First-principles data

FeZn (#221) | optB86b-vdW | magnetic moment per atom 0.98 μB/atom
Hf$_2$Ta$_3$C$_5$ (#166), uniaxial [1$\bar{1}$00] strain of +0.5% | revTPSS | average DOS within approximately ±0.2 eV of the Fermi level 0.251 states/eV per atom
Sn7Si5 (P3m1), +1.2% uniaxial strain along [11-20] | GGA-PBEsol | cell parameter a 4.243 angstrom | lattice parameter c 21.43 angstrom | D$_{calc}$ 4.786 g/cm^3 | mean NN distance 2.589 angstrom | smallest first-neighbour distance of tin 2.600 angstrom | longest Sn bond length in the first coordination shell 2.787 angstrom
FeCrSiGe (P21) | GGA-PBEsol | average DOS within approximately ±0.2 eV of the Fermi level 0.870 states/eV per atom | spin polarization around the Fermi energy -12.84 % | highest spin magnetic moment among all atomic sites 0.741 μB
CrMnO$_4$ (#65) | GGA-PBEsol | average DOS within approximately ±0.2 eV of the Fermi level 0.351 states/eV per atom | spin polarization around the Fermi energy -68.24 % | highest spin magnetic moment among all atomic sites 2.404 μB
InAlAsBi (Pmm2), +3.6% shear strain between [010] and [001] | GGA-PBEsol | total energy per atom referenced to zero strain 3.420 meV per atom | σ$_{shear}$ 1.035 GPa
TiPtSi (#62), (010) in-plane biaxial strain of +1% | GGA-PBEsol | cell parameter a 6.365 angstrom | b-axis length 3.743 angstrom | lattice parameter c 7.399 angstrom | D$_{calc}$ 10.21 g/cm^3 | mean NN distance 2.474 angstrom | smallest first-neighbour distance of silicon 2.395 angstrom; vs lab value: TiPtSi (Pnma): a = 6.336, b = 3.802, c = 7.337 Å (powder XRD, on the paper's own axes)
ZrSiGe$_2$ (#160) | GGA-PBEsol | Fermi-surface average of v$_F$ 2.030 10⁵ m/s